Calculations on a neutral S vacancy (site 1 of 3) in HfZrS3Te in P3m1 (24-atom cell) with r²SCAN+rVV10 yield a density of states within about 0.4 eV of the Fermi level of 0.360 states/eV per atom.
Calculations on TiNiSi2 in Pmn21, no. 31 with WC yield a density of states within about 0.2 eV of the Fermi level of 0.358 states/eV per atom.
With DFT-PBEsol, we obtain for Y4AsPS3 in P-6m2, no. 187 an elastic constant C44 of 29.16 GPa, a highest zone-centre vibration of the computed cell of 369.4 cm⁻¹, a Poisson's ratio (Hill average) of 0.301, a longitudinal speed of sound in a polycrystal of 5.187 km/s, a transverse speed of sound in a polycrystal of 2.768 km/s and an elastic Debye temperature of 318.9 K.
With SevenNet-l3i5+D3(BJ) (machine-learned potential), we obtain for the (11-20) surface of Zn4SSe3 in R3m (5.9 Å film) a surface energy of 0.6 J/m2.
With DFT (LDA), we obtain for the (11-20) surface of SrBi2O6 in P-31m (8.4 Å film) an ionization potential of 6.9 eV.
With DFT-PBE, we obtain for the LaGeSn(1 0 0) surface in I-4m2, no. 119 (thickness t = 4.3 Å) a density of states within about 0.2 eV of the Fermi level of 0.650 states/eV per atom.
With DFT (LDA), we obtain for a Ru_{Co} center (next to 6 Co, 2 Ni and 4 Rh) in RhCo2Ni in Pmm2, no. 25 (x_Ru = 25%) a density of states within about 0.4 eV of the Fermi level of 1.464 states/eV per atom, a spin polarisation near the Fermi level of -12.70 %, a net spin moment of the cell of 7.171 μB and a largest spin moment on one atom of 1.587 μB.
With DFT-PBEsol, we obtain for the (001) surface of CrB in Cmcm (14.5 Å film) a surface energy of 4.3 J/m2.
With DFT-PBE, we obtain for a V_{As}⁰ center in SrNi2As2 in I4/mmm, no. 139 (+3% biaxial strain in the (001) plane of the ordered structure, 25-atom supercell) a density of states within about 0.4 eV of the Fermi level of 0.575 states/eV per atom.
Calculations on a P_{Si} center in Si4C3Ge in P-43m, no. 215 (1 out of 32) with DFT (LDA) yield a density of states within about 0.4 eV of the Fermi level of 0.063 states/eV per atom.
With DFT (LDA), we obtain for a sheet of In6Ga2Se3S5 (remark: doubtful) an ionization potential of 6.4 eV.
With DFT-PBE, we obtain for a N_{O} center (site 1 of 2) in ordered Ge0.5Si0.5O2 in C2221, no. 20 (1 out of 16) a lattice constant a of 7.238 Å, a lattice constant b of 7.209 Å, a lattice constant c of 7.081 Å, a mean distance from the doped site to its 2 nearest neighbours of 1.780 Å and a change in volume per atom of 0.642 %.
Calculations on the WC-type niobium mononitride(11-20) surface in P-6m2, no. 187 (thickness t = 5.9 Å) with DFT (r2SCAN) yield a work function of 4.1 eV. Experiment gives NbN (phase not stated) a work function of 3.92 eV.
Calculations on B11 TiAg in P4/nmm, no. 129 with SevenNet-0 (machine-learned potential) yield a formation energy of -0.1 eV/atom. In the lab, it shows a formation enthalpy of -3.199 kJ/mol (powder, direct synthesis calorimetry).
Calculations on CdI2-type magnesium dichloride with PET-OMAD-S+D3(BJ) (machine-learned potential) yield an elastic constant C44 of 11.45 GPa and a Poisson's ratio (Hill average) of 0.254.
With DFT (LDA), we obtain for HfRuB in P-62m, no. 189 a volume of 12 Å³/atom.
Calculations on a sheet of Sn4TeSSe2 with DFT (LDA) (remark: doubtful: the cell and its end members may not have kept one structure) yield an energy of mixing from Sn2SSe and Sn2TeSe as such sheets of 20.45 meV/atom.
Calculations on a neutral O vacancy (site 6 of 8) in Mg2CdZnO4 in P1 (32-atom cell, from the pure elements) with DFT (LDA) (remark: doubtful: it includes the strain energy of another functional's geometry) yield a formation energy of 5.8 eV.
Calculations on an As_{Si} center in Ta6AlSiC4 in P-6m2, no. 187 (1 out of 4) with DFT-PBE yield a substitution energy of 0.3 eV.
Calculations on the In3Al2GaP3As3(0 1 0) surface in Cm, no. 8 (thickness t = 18.4 Å) with DFT (r2SCAN) yield an ionization potential of 5.4 eV.
With DFT-PBE, we obtain for ScInTa2O8 in P2, no. 3 a volume of 12 Å³/atom.
With DFT-PBE, we obtain for TaWMo2Se8 in P3m1, no. 156 a density of states within about 0.4 eV of the Fermi level of 0.200 states/eV per atom.
Calculations on a V_{N}⁰ center (site 4 of 8) in ordered Ge1.5Si1.5N4 in Pm, no. 6 (28-site supercell, all Δμ = 0 relative to the elemental phases) with PET-OMat-S+D3(BJ) (machine-learned potential) yield a formation energy of 4.2 eV.
With vdW-DF-C09, we obtain for In2GaSb3 in P3m1, no. 156 (remark: doubtful) a density of states within about 0.4 eV of the Fermi level of 0.046 states/eV per atom.